First-principles data

Al2B2N3P in Pmm2 / rev-vdW-DF2 / cell volume per atom: 12 Å^3/atom
SrCdSi₃ in No. 107 / PBE / cell volume per atom: 22 Å^3/atom
ordered Mg₀.₂₅Zn₀.₇₅S in No. 156, +0.75% biaxial strain in the (0001) plane / r²SCAN+D3(BJ) / cell volume per atom: 20 Å^3/atom
AuTlTe₂ in No. 119 / PET-MAD-S 1.6 (machine-learned potential) / cell volume per atom: 31 Å^3/atom
ordered Sn₀.₅Si₁.₅GeC in No. 8, +2% uniaxial strain along [001] / PBEsol / cell volume per atom: 17 Å^3/atom
TaNbS5 in P2/m / PBEsol / cell volume per atom: 26 Å^3/atom
ordered TiSi₀.₅Ge₀.₅ in No. 47, +0.5% biaxial strain in the (001) plane / r2SCAN / cell volume per atom: 15 Å^3/atom
TiW₂Ta₂ in No. 8 / PET-OMat-S (machine-learned potential) / cell volume per atom: 17 Å^3/atom
MgCd4Se2Te3 in I-4m2 / PBEsol / cell volume per atom: 31 Å^3/atom
W4As3Te2Cl3 in Pm / PBE+D3(BJ) / cell volume per atom: 21 Å^3/atom
IrCoCu₂Al₄ in No. 35 / PBE / cell volume per atom: 13 Å^3/atom
NiSiC in No. 216 / PBEsol / cell volume per atom: 10 Å^3/atom
PbTe in No. 194, -4.5% biaxial strain in the (0001) plane / CHGNet 0.3.0 (machine-learned potential) / cell volume per atom: 34 Å^3/atom; vs experimental value: unstrained PbTe (Fm-3m): volume 33.61 Å³/atom (298 K, diffraction)
HfTa₂Si₆ in No. 21, +2.4% biaxial strain in the (010) plane / PBE / cell volume per atom: 16 Å^3/atom
Pb₃CdS₄ in No. 47, +1% biaxial strain in the (001) plane / SevenNet-0 (machine-learned potential) / cell volume per atom: 26 Å^3/atom
ordered AlTe₀.₅Se₀.₅ in No. 160 / MACE-MPA-0+D3(BJ) (machine-learned potential) / cell volume per atom: 27 Å^3/atom
vacancy-ordered double perovskite Rb₂SeBr₆ / PET-MAD-S 1.6 (machine-learned potential) / cell volume per atom: 33 Å^3/atom
Ti₃VO₈ in No. 115, at 5 GPa / PBE / cell volume per atom: 11 Å^3/atom
HfVSi₂ in No. 47 / PET-OMat-S (machine-learned potential) / cell volume per atom: 15 Å^3/atom
Hf4SSe6Te in P3m1, +1.5% uniaxial strain along [1-100] / PBE+D3(BJ) / cell volume per atom: 25 Å^3/atom
LiCrF₄ in No. 141 / PBE+U / cell volume per atom: 11 Å^3/atom
hexagonal ZnS, -1.5% biaxial strain in the (0001) plane / PBE / cell volume per atom: 20 Å^3/atom; vs experimental value: unstrained ZnS (P63mc): volume 19.81 Å³/atom (diffraction)
ordered GaSb₀.₂₅As₀.₅P₀.₂₅ in No. 111, +2% biaxial strain in the (001) plane / PBE / cell volume per atom: 25 Å^3/atom
Tl2CdGeTe4 in I-42m, +1% uniaxial strain along [001] / PBEsol / cell volume per atom: 30 Å^3/atom; vs experimental value: unstrained Tl2CdGeTe4 (I-42m): volume 31.08 Å³/atom (175 K, diffraction)